formula, symmetry, system, lab value, theory, remark, result
ZrO2, P42/nmc, "(100) surface, 3.6 Å film", "ZrO2 (tetragonal, P42/nmc): mean surface energy = 0.9 J/m² (nanostructure, surface enthalpy, nanocrystalline samples, area from XRD crystallite size, oxide melt solution calorimetry)", PBE, doubtful: it includes the strain energy of another functional's geometry, surface energy γ 0.77 J/m2
NiTaSi (110), F-43m, thickness t = 4.0 Å, -, PBEsol, -, surface energy γ 2.33 J/m2
Ga5InAs6, P31m, -, -, SevenNet-l3i5 (machine-learned potential), -, modulus of rigidity (Hill average) 27.72 GPa; E_VRH 71.04 GPa; c11 93.39 GPa; c12 37.22 GPa; c13 31.03 GPa; c33 101.5 GPa
TaNbGa6, Cmme, "(110) surface, 11.5 Å film", -, PBE, -, nearest-neighbor distance averaged over all atoms 2.663 Å; height difference between the highest and lowest nuclei in the film 9.982 Å; minimum distance between any two atoms 2.605 Å
SrCdAlSi2, P3m1, -, -, PET-OMat-S (machine-learned potential), -, lowest ω_opt(Γ) (< 0 if imaginary) 63.04 cm-1
SnZnPd2La2, Pc, "La_Zn^{0}, 24 atoms per supercell", -, PBEsol, -, density of states N(E) averaged over approximately E_F ± 0.4 eV 0.689 states/eV per atom
iridium monosilicide, -, "thin film exposing the (100) face, ~8 Å thick, outermost Si replaced by Al", -, PBE, -, calculated electronic band gap 0.00 eV
Ba4As3, I-43d, -, -, PBEsol, -, unit cell dimension a 9.830 Å
NiPdSi2 (010), Pmc21, thickness t = 17.5 Å, -, PBEsol, -, surface energy γ 2.05 J/m2
cassiterite (tin dioxide), -, "(100) slab, thickness t = 9.7 Å", "SnO2 (rutile, P42/mnm): ionisation energy = 8.5 eV", HSE06@PBE, -, VBM depth below vacuum 9.42 eV
Pb4InMg3Na8, P-6m2, -, -, PET-OMAD-S (machine-learned potential), -, modulus of rigidity (Hill average) 13.17 GPa; E_VRH 32.53 GPa; max. Γ phonon freq. (computed cell) 206.0 cm-1; ν_H 0.235; longitudinal wave velocity of the polycrystalline aggregate 2.965 km/s; aggregate shear-wave velocity V_S 1.746 km/s
VTiGe4, F222, -, -, optB88-vdW, -, calculated electronic band gap 0.00 eV
RuMo (11-20), P-6m2, thickness t = 5.5 Å, -, r²SCAN+SOC, doubtful: it includes the strain energy of another functional's geometry, surface energy γ 2.80 J/m2
NiAsP, Pca21, -, -, PBEsol, -, formation energy from the elements -0.38 eV atom⁻¹
ZrTi2O, Cmmm, "W substituting for Zr (14-fold site), 25% W", -, r²SCAN, -, density of states N(E) averaged over approximately E_F ± 0.4 eV 0.690 states/eV per atom
9R lithium, R-3m, "Y_Li (site 1 of 2), sublattice concentration 1/48", -, PBEsol, -, unit cell dimension a 3.075 Å; cell length c 22.68 Å; mean distance between the dopant and its 12 nearest neighbours 3.202 Å; volumetric strain based on volume per atom 1.165 %
Zn3Cd2Mg3Se8, Cmm2, "V_Mg^{0} (site 2 of 2), 32 atoms per supercell", -, mBJ, "doubtful: the moment doesn't fit the electron count, so bands are partly filled on this k-mesh", net μ_spin per cell 0.601 Bohr magnetons; maximum local spin moment 0.093 Bohr magnetons
MnFeCo, I4mm, -, -, MACE-MPA-0 (machine-learned potential), -, c44 126.7 GPa; ν_H 0.214
RuAg2, Fm-3m, "(111) surface, 14.4 Å film", -, LDA, -, total magnetic moment per atom 0.61 μB per atom
cubic potassium tantalate, -, "V_K^{0}, 40 atoms per supercell", -, PBE, -, mean radial shift ⟨Δr⟩ of the defect's first neighbours (negative if inward) 0.024 Å; maximum atomic displacement in the host lattice 0.026 Å
Hg5Se2Te3, R3m, -, -, PET-OMAD-S (machine-learned potential), -, bulk modulus K 43 GPa
MgCdIn4O8, F-43m, -, -, r²SCAN, -, formation energy from the elements -1.91 eV atom⁻¹
Al14PtNi, Cmmm, -, -, PBE+rVV10L, doubtful: it includes the strain energy of another functional's geometry, mixing enthalpy with respect to C2/m NiAl7 and C2/m PtAl7 1.464 meV/atom
palladium monosilicide (001), P4/nmm, thickness t = 15.1 Å, -, PBEsol, -, WF 4.26 eV
fcc Ir, Fm-3m, -, "band gap = 0 eV (a metal, no gap)", BLYP, -, calculated electronic band gap 0.00 eV
4H-silver, P63/mmc, -, "a = 2.886, c = 10 Å (diffraction); Ag (Fm-3m): density = 10.5 g/cm³ (bulk)", PBEsol, -, unit cell dimension a 2.852 Å; cell length c 9.443 Å; D_calc 10.77 g cm⁻³; nearest-neighbor distance averaged over all atoms 2.852 Å; minimum distance between any two atoms 2.852 Å
gold, -, -, volume = 16.96 Å³/atom (diffraction), SevenNet-0 (machine-learned potential), -, mean atomic volume 18.1 Å3/atom
Al2CoRu (110), P4/mmm, thickness t = 6.2 Å, -, PBE, doubtful: it includes the strain energy of another functional's geometry, surface energy γ 2.18 J/m2
Heusler Co2FeGe, Fm-3m, "V_Ge^{0}, 32 atoms per supercell", -, PBEsol, doubtful, density of states N(E) averaged over approximately E_F ± 0.4 eV 0.581 states/eV per atom; spin polarisation of the electronic states near the Fermi level -22.06 %
CoIr (11-20), R-3m, thickness t = 5.2 Å, -, PBE, doubtful: it includes the strain energy of another functional's geometry, surface energy γ 3.00 J/m2
Fe3Co2Ni, P4/mmm, "(110) surface, 8.1 Å film", -, PBE, -, surface energy γ 2.04 J/m2
AuYS2, P3m1, "(11-20) surface, 4.4 Å film", -, revPBE, doubtful: it includes the strain energy of another functional's geometry, surface energy γ 0.17 J/m2